| Compound | Space group | Case | Functional | Remark | Result | expt. |
|---|---|---|---|---|---|---|
| W4BO | I-4m2 | - | GGA-PBE | - | mass density 16.60 g/cm^3; mean NN distance 2.173 Å; a 4.354 Å; unit cell dimension c 8.041 Å; mean O-site bond distance (CN = 6) 2.183 Å | - |
| CdMn3Te4 | No. 164 | +2% [11-20] uniaxial strain | GGA-PBE | not the ground state | a 4.240 Å; unit cell dimension c 12.61 Å; mass density 6.576 g/cm^3; mean NN distance 2.877 Å; minimum distance from Mn to its nearest neighbors 2.835 Å; first-shell Mn bond distance (max.) 2.946 Å | - |
| Cd2AsI | No. 187 | at 0.5 GPa | r²SCAN | - | relative volume change -1.131 % | - |
| Ge3Si3N8 | Cc | +1% biaxial strain in the (001) plane | GGA-PBEsol | - | volume per atom 12 Å³/atom | - |
| Sr2RuSnO6 | I4/m | +2.4% uniaxial strain along [100], other dimensions held | MACE-MPA-0 (machine-learned potential) | not the ground state | strain energy E_s 4.772 meV per atom; uniaxial normal stress (compression negative) 4.714 GPa | - |
| B2 ZrRu | - | at 10 GPa | GGA-PBEsol | - | N(E) within ~0.2 eV of E_F 0.294 states/eV per atom; Fermi velocity averaged over the Fermi surface 6.821 10⁵ m/s; melting temperature T_m 2666 K | ZrRu (Pm-3m) at ambient pressure: melting point = 2130 °C, or 2403 K |
| Sr2ZrHfO6 | P4/mmm | - | GGA-PBE | - | formation energy -3.3 eV per atom | - |
| CdMnTe2 | No. 8 | -1.5% [100] uniaxial strain | SevenNet-l3i5 (machine-learned potential) | - | strain energy E_s 0.710 meV per atom; uniaxial normal stress (compression negative) -0.437 GPa | - |
| TiPtCo2Si4 | No. 6 | - | GGA-PBEsol | - | calculated band-gap energy 0.0 eV | - |
| MgZnAsCl | No. 156 | - | HSE06 | - | calculated band-gap energy 0.3 eV | - |
| Lu6AuCd | No. 200 | - | PET-MAD-S 1.6 (machine-learned potential) | - | volume per atom 25 Å³/atom | - |
| wurtzite aluminium arsenide | - | lattice parameters set to GaAs values | PET-MAD-S 1.6+D3(BJ) (machine-learned potential) | - | second-order elastic constant C44 31.79 GPa; isotropic Poisson ratio (VRH) 0.269; longitudinal wave velocity of the polycrystalline aggregate 5.804 km s⁻¹; transverse sound velocity v_t of the polycrystalline aggregate 3.264 km s⁻¹; θ_D^el 383.2 K | unstrained AlAs (F-43m): Poisson's ratio = 0.27, longitudinal speed of sound = 5.7 km/s (approximate, derived from GaAs/AlAs superlattice line frequencies with elastic model, along growth axis, Raman folded acoustic phonons); unstrained AlAs (sphalerite, F-43m): Debye temperature = 417 K |
| Cs2Rb2Cl3Br | P4mm | +0.8% biaxial strain in the (100) plane | PBE+D4 | - | volume per atom 36 Å³/atom | - |
| ordered Zr0.5Ti0.5SSe | No. 164 | - | r²SCAN | doubtful: it includes the strain energy of another functional's geometry | formation energy -1.5 eV per atom | - |
| HfGeSi2O8 | No. 71 | - | r²SCAN+rVV10 | doubtful: it includes the strain energy of another functional's geometry | formation energy -2.8 eV per atom | - |
| HfNiSi2 | No. 51 | - | GGA-PBE | - | N(E) within ~0.2 eV of E_F 0.433 states/eV per atom | - |
| CrCuSeTe | P3m1 | - | MACE-MPA-0 (machine-learned potential) | - | volume per atom 20 Å³/atom | - |
| copper | No. 225 | at 10 GPa | PBE+D3(BJ) | - | volume per atom 11 Å³/atom | Cu (Fm-3m) at ambient pressure: volume = 11.81 Å³/atom (diffraction) |
| TiMoAl4 | No. 38 | - | PET-OMat-S (machine-learned potential) | - | volume per atom 16 Å³/atom | - |
| rock-salt scandium(III) nitride | - | - | HSEsol | - | calculated E_g (direct) 1.960 eV | smallest direct gap = 2.1 eV (rock-salt) |
| GaSBr | - | sheet, on the lattice of CrSBr | GGA-PBEsol | - | average electron effective mass 0.57 m₀ | - |
| WSnTe4 | No. 156 | - | r²SCAN | - | N(E) within ~0.2 eV of E_F 0.642 states/eV per atom | - |
| Ga3P2As | Imm2 | - | r²SCAN | - | calculated band-gap energy 1.7 eV | - |
| HfTi2WN4 | No. 156 | at 4.5 GPa | LDA | - | N(E) within ~0.2 eV of E_F 0.509 states/eV per atom | - |